| Crystal | Space group | Case | Functional | Remark | Mean atomic volume [Å^3/atom] | observed |
|---|---|---|---|---|---|---|
| cubic MnZrF6 | Fm-3m | - | PBE0 | - | 17.6 | - |
| CuNiSi4 | R-3m | - | r²SCAN | - | 13.9 | - |
| triclinic ordered Ag₂GeSTe₁.₅Se₀.₅ | P1 | - | HSE06 | - | 27.3 | - |
| diamond (carbon) | - | (110) biaxial strain, ε = +1.2% | PBEsol | - | 5.7 | unstrained C (Fd-3m): volume = 5.67 Å³/atom (diffraction) |
| tetragonal ZrVGa | P4/nmm | - | PBEsol | - | 16.8 | - |
| tetragonal GdPt₅Al₂ | I4/mmm | - | HSE06 | - | 15.9 | - |
| B2 PdAl | Pm-3m | +2.4% biaxial strain in the (001) plane | SG4 | doubtful: the k-mesh, or the interpolation on it, may be too coarse | 14.3 | - |
| orthorhombic calcium indate (CaIn₂O₄) | Cmcm | (100) biaxial strain, ε = +1% | HSE06 | - | 12.8 | - |